PBE run on Al3Ir2Mn3 in P-6m2, under uniaxial strain of +1% in the [0001] direction finished: average lateral strain = -0.095 %
HSE06 run on InGa2N3 in P-3m1 finished: theoretical lowest direct band-gap energy E_dir = 2.229 eV
MACE-MPA-0 (machine-learned potential) run on CoFe in Fd-3m finished: ΔEf = 0.05 eV/atom
PBEsol run on magnesium germanium nitride in P2_1/c, (010) plane strained biaxially by -2% finished: lattice constant a = 5.428 Å, lattice constant b = 6.663 Å, unit-cell edge length c = 5.431 Å, D_calc = 4.228 g/cm³, mean nearest-neighbor separation = 1.906 Å, d_min(N–first shell) = 1.863 Å [observed: unstrained MgGeN2 (Pna21): density 4.41 g/cm³ (X-ray density, X-ray powder diffraction)]
PBE run on Ga7Te10 in R32, (0001) plane strained biaxially by +2% finished: theoretical lowest direct band-gap energy E_dir = 0.870 eV
PET-OMAD-S+D3(BJ) (machine-learned potential) run on AgAlSSe in R3m finished: ΔEf = -0.50 eV/atom
PBEsol run on Sb3B5N8 in P3m1 finished: DOS within ~0.4 eV of EF = 0.090 states/eV per atom
optB86b-vdW run on Ru3PtNiSi5 in P4mm (remark: doubtful) finished: DOS within ~0.2 eV of EF = 0.266 states/eV per atom
PBEsol run on ScLaCO in R3m, keeping the LaLuCO lattice finished: mean nearest-neighbor separation = 2.457 Å, mean Sc-site bond distance (CN = 6) = 2.425 Å
PBE+D3(BJ) run on trigonal selenium, under uniaxial strain of -1.5% in the [11-20] direction finished: ΔE vs. the undeformed cell = 0.457 meV atom⁻¹, uniaxial stress σ (positive in tension) = -0.372 GPa
PBE run on zirconium silicon sulfide in P4/nmm, (001) plane strained biaxially by -1.2% finished: V/N = 16.9 Å^3/atom [observed: unstrained ZrSiS (P4/nmm): volume 16.95 Å³/atom (diffraction)]
PBE+D3(BJ) run on lead tetrafluoride in I4/mmm, keeping the SnF4 lattice finished: softest optical mode frequency at q = 0 (negative if unstable) = 19.40 1/cm, orientationally averaged electronic relative permittivity εr,∞ = 3.010, directionally averaged long-wavelength refractive index = 1.735
PBEsol run on Sn6AgCuAu4 in P3m1, under uniaxial strain of +1% in the [0001] direction finished: average lateral strain = -0.288 %
LDA (VWN) run on ScSbSe2Te in R3m finished: conduction-band effective mass = 1.30 m_e
PBE run on ordered Mg0.5Zn0.5O in P3m1 finished: V/N = 12.3 Å^3/atom
PBE+U run on Ba4Fe6WO16 in C2 finished: largest local magnetic moment (spin contribution) = 4.190 μB
PBE+U run on Au3CsO2 in P-3m1 finished: softest optical mode frequency at q = 0 (negative if unstable) = 20.69 1/cm
PET-OMat-S+D3(BJ) (machine-learned potential) run on ordered WSe1.25Te0.75 in P3m1, under uniaxial strain of -2.25% in the [1-100] direction finished: ΔE vs. the undeformed cell = 5.296 meV atom⁻¹, uniaxial stress σ (positive in tension) = -3.588 GPa
rigid-ion Morse (force field) run on ZrTi2Sr3O9 in P4/mmm, pressure: 4 GPa finished: V/N = 12.7 Å^3/atom
SevenNet-l3i5 (machine-learned potential) run on Co6MoAl in P-6m2 finished: V/N = 11.4 Å^3/atom
PBE run on PbSnSi in Cm finished: D_calc = 6.053 g/cm³, mean nearest-neighbor separation = 2.580 Å, lattice constant a = 14.88 Å, lattice constant b = 4.472 Å, unit-cell edge length c = 6.451 Å, cell angle beta (conventional cell) = 115.2 deg
PBEsol run on ordered Sn0.4Ge0.3Si0.3 in R3m, [11-20], [0001] shear strain component = +3.6% finished: mean nearest-neighbor separation = 2.522 Å, d_min(Si–first shell) = 2.350 Å, maximum first-shell bond length around silicon = 2.588 Å
PET-OMat-S (machine-learned potential) run on ordered Ge0.75Si0.25 in P-4m2, [100], [001] shear strain component = +3% (remark: without LO-TO splitting) finished: highest-frequency Γ mode without LO–TO splitting = 386 1/cm
optB88-vdW run on ordered Hf0.25Ti0.75O2 in P-42m finished: theoretical VBM–CBM gap = 2.47 eV
PBE+D3(BJ) run on SnSTe in P3m1, pressure: 6 GPa finished: lattice constant a = 3.789 Å, unit-cell edge length c = 22.54 Å, D_calc = 6.599 g/cm³, mean nearest-neighbor separation = 2.728 Å, d_min(Te–first shell) = 2.875 Å, maximum first-shell bond length around tellurium = 2.919 Å
PET-OMat-S (machine-learned potential) run on ZrTiSi2 in Pmc21 finished: ΔEf = -0.82 eV/atom
PBEsol run on V2Ta3N5 in Amm2 finished: ΔEf = -1.32 eV/atom
PBEsol run on ordered Hf0.5Zr0.25Ti0.25O2 in C222, (001) plane strained biaxially by +3.6% (remark: doubtful) finished: orientationally averaged effective hole mass (harmonic average) = 1.951 m_e
PBE run on cubic Ti3Sb, -2.4% axial strain along [001] at fixed cross-section finished: mean nearest-neighbor separation = 2.644 Å, d_min(Sb–first shell) = 2.867 Å, maximum first-shell bond length around antimony = 2.910 Å
PBE run on rock-salt gallium nitride, under uniaxial strain of +1.6% in the [111] direction finished: V/N = 9.8 Å^3/atom [observed: unstrained GaN (P63mc): volume 11.52 Å³/atom (diffraction)]
PBE run on tetragonal PbTiO3 in P4mm, +1.6% uniaxial strain along [110] finished: orientationally averaged effective hole mass (harmonic average) = 0.488 m_e
GFN1-xTB (tight binding) run on ZrSi3C2Ge2 in Cmm2, pressure: 5 GPa finished: DOS within ~0.2 eV of EF = 0.478 states/eV per atom